Computed values

PdPtSe<sub>2</sub> in #160; optB88-vdW; N(E) within ~0.2 eV of E<sub>F</sub>: 0.608 states/eV per atom; mean Fermi speed: 5.811 10⁵ m/s
2H-WSe2 in P63/mmc, -1% biaxial strain in the (0001) plane; PBE+D3(BJ); atomic volume: 19.6 Å³/atom; vs experimental value: unstrained WSe2 (P63/mmc): volume 20.15 Å³/atom (diffraction)
SrSc<sub>2</sub>SnO<sub>6</sub> in #155; PBE; cell length a: 5.682 Å; cell length c: 14.30 Å; ρ<sub>calc</sub>: 4.885 g/cm3; average nearest-neighbor distance: 2.052 Å; shortest bond length from O to its first coordination sphere: 2.005 Å; longest O bond length in the first coordination shell: 2.249 Å
ordered Hf<sub>0.5</sub>Ti<sub>0.5</sub>O<sub>2</sub> in #119, -2.4% biaxial strain in the (001) plane, other dimensions held; PBEsol; average nearest-neighbor distance: 1.946 Å; shortest bond length from Hf to its first coordination sphere: 1.976 Å; longest Hf bond length in the first coordination shell: 2.141 Å
cubic ZrN, +0.8% biaxial strain in the (001) plane; PBEsol; ρ<sub>calc</sub>: 7.314 g/cm3; average nearest-neighbor distance: 2.270 Å; shortest bond length from Zr to its first coordination sphere: 2.270 Å; longest Zr bond length in the first coordination shell: 2.294 Å; lattice strain Δd/d<sub>0</sub> of the (001) planes: -0.288 %; vs experimental value: unstrained ZrN (cubic, Fm-3m): density 7.09 g/cm³ (298 K)
Pb<sub>3</sub>C<sub>2</sub>Ge in #44; PBE+D3; ΔE<sub>f</sub>: 1.18 eV per atom
MgZnSe2 in P3m1; PBEsol; elastic stiffness constant C<sub>13</sub>: 36.73 GPa; elastic stiffness constant C<sub>33</sub>: 96.24 GPa; elastic stiffness constant C<sub>44</sub>: 15.38 GPa
L12 Ni<sub>3</sub>Pt; AM05; net magnetization: 0.51 μB per atom; vs experimental value: saturation moment per atom 0.38 μB (Cu3Au type (L1_2), ordered, annealed, ordered; extrapolated to 0 K)
Au2S in Cmcm; PBE; calculated VBM–CBM gap: 0.51 eV
YScGaN<sub>3</sub> in #156; r²SCAN; calculated lowest direct band-gap energy E<sub>dir</sub>: 2.227 eV
NiAl<sub>2</sub> in #71; RPBE; N(E) within ~0.2 eV of E<sub>F</sub>: 0.274 states/eV per atom; mean Fermi speed: 7.599 10⁵ m/s
zinc-blende BeSe in #216, +4.5% shear strain between [110] and [001]; PBEsol; total energy per atom referenced to zero strain: 7.163 meV per atom; tangential stress: 3.015 GPa
AgNbO<sub>3</sub> in #161; r²SCAN; calculated VBM–CBM gap: 2.43 eV; vs experimental value: AgNbO3 (phase not stated): band gap 2.9 eV
MgCdZn<sub>2</sub>O<sub>4</sub> in #38, +2.4% biaxial strain in the (001) plane; PBEsol+D3(BJ); calculated lowest direct band-gap energy E<sub>dir</sub>: 0.667 eV
CdIn<sub>4</sub>As<sub>4</sub>O in #160; PBE+D3(BJ) (remark: doubtful: it includes the strain energy of another functional's geometry); ΔE<sub>f</sub>: -0.26 eV per atom
Ti<sub>2</sub>Ag in #139, at 1.5 GPa; PBEsol; atomic volume: 16.4 Å³/atom